YCo2Ge2(1 0 0) surface in I4/mmm, #139, 7.8-Å-thick slab by r²SCAN → theoretical band gap 0.0 eV
Pt2Co3Ni2Al7 in P2/m by HSE → theoretical band gap 0.0 eV
Ca4Sn2N in I41/amd, (001) surface, 14.3 Å film by HSE → theoretical band gap 0.0 eV
silver aluminum selenide (AgAlSe2) in P3m1, #156, (11-20) surface, 3.7-Å-thick slab by HSEsol (remark: doubtful: the cells may differ in a second way, such as a distortion that only some of them made, so their differences needn't come from the stated change) → theoretical band gap 3.4 eV [experiment: bulk AgAlSe2 (I-42d): band gap 2.55 eV]
Mg5CdS6, (010) thin film, approximately 11 Å thick, {110} in cubic notation by HSE → theoretical band gap 2.4 eV
GaBAl3N5 in Cm by MS-B86bl → theoretical band gap 3.3 eV
MgTi2Pt2 in P4/mbm, (100) surface, 11.3 Å film by HSE12s → theoretical band gap 0.0 eV
Ag6InAl(11-20) surface in R-3, #148, 3.8-Å-thick slab by HSE → theoretical band gap 0.0 eV
SrLaPt2P2(11-20) surface in P-3m1, #164, 4.1-Å-thick slab by r²SCAN → theoretical band gap 0.0 eV
MgMo2Ni3 in P4/mmm, #123 by GGA-PBEsol → theoretical band gap 0.0 eV
Ba2ZnAsSb in P21/m, #11 by DFT-LDA → theoretical band gap 0.3 eV
Ga2BP3 in P3m1, #156 by GLLB-SC → theoretical band gap 1.5 eV
potassium tantalate (KTaO3) in C2/c, #15, (0 1 0) surface, 10.6-Å-thick slab by HSE → theoretical band gap 4.8 eV [experiment: bulk KTaO3 (perovskite, Pm-3m): band gap 3.5 eV (approximate)]
CsMnBiCl6 in P312, (11-20) surface, 10.2 Å film by HISS → theoretical band gap 4.5 eV
PdAu4Ag3 in I4/mmm, #139 by HSE → theoretical band gap 0.0 eV
γ-InSe in R3m, sheet, 1 layer by GW (G0W0 from r2SCAN) → theoretical band gap 3.1 eV [experiment: InSe (R3m): band gap 1.62 eV (nanostructure, 4 layers, 300 K, Photoluminescence)]